According to PW91, TaMoTe4 in P-6m2 (remark: doubtful: it includes the strain energy of another functional's geometry) has a ΔH_f of -0.30 eV per atom.

According to GW (G₀W₀@PBE), KLiSe in P4/nmm ([100] axis strained uniaxially by +1.6%) has a theoretical electronic band gap of 4.22 eV.

At the r²SCAN level, VNbCN in P3m1 shows a mean density of states in a window of roughly ±0.2 eV centred on E_F of 0.623 states/eV per atom and a mean magnitude of the group velocity on the Fermi surface of 2.902 10⁵ m/s.

According to PBEsol+D3, InAlGaN3 in Cm has a theoretical electronic band gap of 1.17 eV.

At the r²SCAN level, CdZn4S5 in P3m1 ((0001) plane strained biaxially by +1%) shows a harmonic average of the effective mass of holes over crystal directions of 0.684 mₑ, an E(ε) − E(0) of 1.635 meV per atom and a mean in-plane stress (negative in compression) of 1.299 GPa.

According to PBEsol, an isolated sheet of HfTi2Se6 (+2.4% in-plane uniaxial strain perpendicular to the shortest lattice vector, other dimensions fixed) has an average nearest-neighbour interatomic distance of 2.564 angstrom, a z_max − z_min of the atomic positions of 3.087 angstrom, a minimum first-shell distance around Hf of 2.630 angstrom and a longest center-to-vertex distance in the Hf coordination polyhedron of 2.645 angstrom.

At the PBE level, an isolated sheet of WNbS2Se2 shows an average nearest-neighbour interatomic distance of 2.484 angstrom, a z_max − z_min of the atomic positions of 3.385 angstrom, a lattice constant a of 3.333 angstrom, a b-axis length of 5.785 angstrom and a mean distance d_avg of the 6 nearest atoms from the Nb site of 2.548 angstrom.

At the HSE06@PBE level, SnGeTe2 in Cm shows a theoretical electronic band gap of 0.46 eV.

At the rev-vdW-DF2 level, Fe2SeTe in P4mm (-3.6% biaxial strain in the (001) plane) shows a mean density of states in a window of roughly ±0.2 eV centred on E_F of 0.686 states/eV per atom, a mean magnitude of the group velocity on the Fermi surface of 2.715 10⁵ m/s, a spin polarization P close to the Fermi level of 2.08 %, a largest local magnetic moment (spin contribution) of 1.826 μB, an E(ε) − E(0) of 27.94 meV per atom and a mean in-plane stress (negative in compression) of -6.698 GPa.

According to PBE, GaPSe4 in I-4 (-2.4% biaxial strain in the (001) plane) has a static relative permittivity of 10.5.

According to PBEsol, Ag2VNbO6 in Fm-3m has a min. optical phonon freq. at Γ (imag. as negative) of -325.2 cm^-1.

According to PBE, 8H-zinc monosulfide in P63mc ([0001] axis strained uniaxially by -1.5%) has an avg. transverse strain ε_T of 0.359 %.

At the HSE06@PBE level, LiBiF4 in R-3m shows a theoretical electronic band gap of 5.83 eV.

According to LDA, an isolated sheet of indium(II) sulfide (uniaxial ΔL/L_0 = +1.5% along the in-plane direction orthogonal to a shortest lattice vector) has an effective mass of electrons of 0.22 mₑ.

According to PBE, Zr2CSi in R-3m has a ΔH_f of -0.75 eV per atom.

According to PBE, orthorhombic lanthanum orthotantalate ((001) plane strained biaxially by -1.2%) (remark: doubtful) has an effective mass of electrons of 1.24 mₑ.

At the PBEsol level, Ba2CdHgO4 in Pmn21 shows a theoretical direct band gap of 0.720 eV.

At the PBEsol level, SnGe3O8 in Cmmm (-2.4% uniaxial strain along [010]) shows an effective mass of electrons of 0.20 mₑ.

At the PET-MAD-S 1.6 (machine-learned potential) level, BST 50/50 in Pmm2 ([001] axis strained uniaxially by +1.6%) shows an atomic volume of 12.6 Å3/atom.

According to PBEsol, SnGeSi2O8 in Immm (pressure: 9 GPa) has an effective mass of electrons of 0.33 mₑ.

According to rigid-ion Morse (force field), Ba2ZrSnO6 in P4/mmm (pressure: 10 GPa) has an atomic volume of 13.7 Å3/atom.

According to PBE, wurtzite aluminium antimonide in P63mc (+2.4% (0001) biaxial strain, out-of-plane dimension fixed) (remark: without LO-TO splitting) has a highest Γ-point phonon frequency of 298 cm^-1. As measured, unstrained AlSb (F-43m) has a highest zone-centre phonon of 319 cm⁻¹ (infrared reststrahlen reflectivity).

At the PET-OMat-S (machine-learned potential) level, Au2ClI in R-3m shows a c11 of 53.26 GPa, a c12 of 52.96 GPa, a c13 of 38.82 GPa, a c33 of 54.46 GPa and a c44 of -0.85 GPa.

At the PBEsol level, Ti5MoAl10 in P4mm shows a mean density of states in a window of roughly ±0.4 eV centred on E_F of 0.495 states/eV per atom.